First-principles data

InNaTe2 in I4/mcm, No. 140, at 1 gigapascals
functional: MACE-MPA-0 (machine-learned potential)
atomic volume: 31.0 Å3/atom
measured: InNaTe2 (I4/mcm) at ambient pressure: volume 31.53 Å³/atom (diffraction)

AlBAs2 in P-6m2, No. 187
functional: PBE+D3(BJ)
ΔEf: 0.68 eV per atom

β-tridymite SiO2 in P63/mmc
functional: PBE+D3(BJ)
atomic volume: 17.2 Å3/atom
measured: volume 15.23 Å³/atom (diffraction)

Al4AgCoRu2 in R-3m, No. 166
functional: PW91
DOS near EF (about ±0.2 eV): 0.422 states/eV per atom

RbAuSe in Cmcm, +1.5% biaxial strain in the (001) plane
functional: GGA-PBEsol
atomic volume: 32.5 Å3/atom
measured: unstrained RbAuSe (Cmcm): volume 31.76 Å³/atom (diffraction)

Al5Nb3 in Pmmm, No. 47
functional: GGA-PBE
DOS near EF (about ±0.2 eV): 0.515 states/eV per atom

Co6Pd in P-3m1
functional: WC
net magnetic moment μ: 1.43 μB per atom

ordered K0.5Li0.5NbO3 in R32, No. 155
functional: GGA-PBEsol
cell parameter a: 5.476 Å
lattice parameter c: 13.75 Å
mass density: 4.574 g/cm^3
⟨dNN⟩: 2.068 Å

W2VTaS8 in Pmm2, No. 25
functional: r²SCAN
DOS near EF (about ±0.4 eV): 0.160 states/eV per atom
spin polarisation in the vicinity of the Fermi level: -32.61 %
largest local magnetic moment (spin contribution): 1.241 Bohr magnetons

SnCs2Br4Cl2 in I4/mmm, No. 139, using the Rb2SnBr4Cl2 cell parameters
functional: HSE
calculated direct gap Eg,dir: 2.496 eV

Al2Pd4Co in Pnma, No. 62
functional: GGA-PBE
net magnetic moment μ: 0.24 μB per atom

B1 indium nitride
functional: SevenNet-0 (machine-learned potential)
B0: 164 GPa
measured: bulk modulus 170 GPa (rocksalt)

2H-copper aluminum oxide, under biaxial strain of -2.4% in the (0001) plane
functional: GGA-PBE
frequency of the lowest Γ-point optical mode (negative values denote imaginary frequencies): 76.62 cm^-1

ordered Si0.5Sn0.5 in C2/c, No. 15, under biaxial strain of +1% in the (001) plane
functional: GFN1-xTB (tight binding)
frequency of the lowest Γ-point optical mode (negative values denote imaginary frequencies): 23.08 cm^-1

ScAsSe2Te2 in P-6m2, No. 187
functional: PBE+D3(BJ)
mass density: 5.934 g/cm^3
⟨dNN⟩: 2.787 Å
cell parameter a: 3.769 Å
lattice parameter c: 12.12 Å
average distance from the As site to its 6 nearest neighbors: 2.896 Å

TiVTa2Si4 in Pmm2, No. 25
functional: r²SCAN
ΔEf: -0.32 eV per atom